DFT results

chromium tin sulfide (Cr4SnS8) (space group F-43m) by r²SCAN → magnetic moment per atom 0.9 Bohr magnetons per atom
TiVMoCo intermetallic (space group F-43m), (110) facet, 8.4 Å thick film by HISS → work function Φ 4.7 eV
Mg3Zn2In intermetallic (space group P4/mmm), (110) facet, 4.6 Å thick film by r²SCAN → specific surface energy 0.7 J m-2
Mg2ZrRh intermetallic (space group C2/m), neutral v(Zr) center, 32-atom supercell by GGA-PBEsol → average DOS within approximately ±0.4 eV of the Fermi level 0.606 states/eV per atom
Pt3Zn2 (space group P4/mmm), (110) surface, 4.0 Å film by BEEF-vdW → work function Φ 5.3 eV
Pd8Cu2In intermetallic (space group C2/m), (001) facet, 11.8 Å thick film by SevenNet-0 (machine-learned potential) → specific surface energy 1.6 J m-2
BaMg2AgGa intermetallic (space group I4mm), (100) facet, 4.7 Å thick film by r²SCAN → calculated bandgap energy 0.0 eV
magnesium yttrium sulfide (MgY8S4) (space group I4/m) by PET-OMAD-S (machine-learned potential) → heat of formation -1.3 eV per atom
LiSnBr3, sheet by TASK → E_vac − E_VBM 6.8 eV
tantalum titanium carbide (Ta3TiC4) (space group R-3m), (11-20) facet, 7.8 Å thick film by r2SCAN+SOC → average DOS within approximately ±0.2 eV of the Fermi level 0.323 states/eV per atom
Ga4Al2PSb2As3 (space group P1) by r²SCAN → directionally averaged hole effective mass (harmonic mean) 0.210 m_0, ΔH_mix relative to Ga4Al2PAs5 (R3) and Ga4Al2PSb5 (R3) 14.41 meV/atom
Ni10Au2InCo3 (space group Pmmm) by GGA-PBEsol → average DOS within approximately ±0.4 eV of the Fermi level 1.314 states/eV per atom, electron spin polarization in an energy window around EF -66.26 %, GH 82.45 GPa, Young's modulus E in the Hill approximation 217.8 GPa, largest atomic spin magnetic moment 1.783 μB, ΔH_mix relative to Ni5AuIn2 (I4/mmm) and Ni5AuCo2 (I4/mmm) 26.41 meV/atom
chalcopyrite AgAlSe2 (space group I-42d), P substituting for Al, 1 in 8 by DD-r2SCANH → calculated largest energy gap near the Fermi level 1.818 eV, calculated energy of the lowest unoccupied state relative to the highest occupied state 1.818 eV; vs experiment: undoped AgAlSe2 (I-42d): band gap = 2.55 eV
Fe2P-type Pt2Ge (space group P-62m) by HSE03 → average DOS within approximately ±0.4 eV of the Fermi level 0.205 states/eV per atom
Ga2Al2P3As (space group P1), neutral Ga(P) center (site 6 of 6), 32-atom supercell by GGA-PBEsol (remark: doubtful: the moment doesn't fit the electron count, so bands are partly filled on this k-mesh) → net spin magnetic moment per cell 1.002 μB, largest atomic spin magnetic moment 0.167 μB
calcium nickel silicide (CaNiSi2) (space group Cmcm) by HISS → calculated bandgap energy 0.0 eV
Zr6NO (space group R-3), neutral v(N) center, 32-atom supercell by BLYP → average DOS within approximately ±0.4 eV of the Fermi level 0.754 states/eV per atom
barium zirconium titanium oxide (Ba2ZrTiO6) (space group Fm-3m), neutral F(i) center, 30-atom supercell by r²SCAN → calculated largest energy gap near the Fermi level 1.773 eV, calculated energy of the lowest unoccupied state relative to the highest occupied state 1.773 eV; vs experiment: undoped Ba2ZrTiO6 (alloy, Pm-3m): band gap = 3.3 eV (diffuse reflectance)
VW2GeSi5 (space group I4mm), Ta substituting for V, 1 in 4 by optPBE-vdW (remark: doubtful: it includes the strain energy of another functional's geometry) → substitution energy 0.1 eV
FePt2Ni (space group I-4m2) by GGA-PBEsol → softest optical mode frequency at q = 0 (negative if unstable) 133.8 cm-1
scandium indium gallium nitride (Sc5InGaN7) (space group R3m) by HSE (remark: doubtful: it includes the strain energy of another functional's geometry) → heat of formation -1.5 eV per atom
Ca6AuAg intermetallic (space group I4/mmm), (100) facet, 7.8 Å thick film by HSE → work function Φ 2.8 eV
hafnium zirconium titanium nitride (HfZr2TiN4) (space group C2/m), (010) facet, 6.3 Å thick film by GGA-PBEsol → specific surface energy 2.9 J m-2
ScOI, sheet by r²SCAN → E_vac − E_VBM 6.0 eV
TaIrAl intermetallic (space group P-62m) by LAK → average DOS within approximately ±0.4 eV of the Fermi level 0.368 states/eV per atom
FePd2Cu intermetallic (space group I4/mmm), (100) facet, 3.9 Å thick film by HSE (remark: doubtful) → work function Φ 4.7 eV
SrCuIn3 intermetallic (space group I4mm), Ba(Sr) center, 1 out of 5 by r²SCAN → unit-cell edge length a 4.627 Å, unit-cell parameter c 11.77 Å, mean dopant–neighbour distance over the 16 closest atoms 3.646 Å, ΔV/V (per-atom volumes) 1.381 %
Ba2Sc2O5 (space group Pbam), Se substituting for O (site 2 of 3), 1 in 20 by optB86b-vdW (remark: doubtful: it includes the strain energy of another functional's geometry) → substitution energy 4.5 eV
Ba4CaAl5Sn intermetallic (space group P-6m2), Zn(Sn) center, 1 out of 4 by HSE → substitution energy 2.0 eV
Ni9Ge2As (space group P4/mmm), Si(Ge) center, 1 out of 8 by HSE (remark: doubtful: the average over energy may be far from the value at the Fermi level itself, and can even change the other way) → average DOS within approximately ±0.4 eV of the Fermi level 0.323 states/eV per atom
SrAgZn2In (space group Imm2), (100) surface, 4.3 Å film by HISS → calculated bandgap energy 0.0 eV
AuSnBi intermetallic (space group F-43m), (110) facet, 9.7 Å thick film by r²SCAN (remark: doubtful) → average DOS within approximately ±0.2 eV of the Fermi level 0.441 states/eV per atom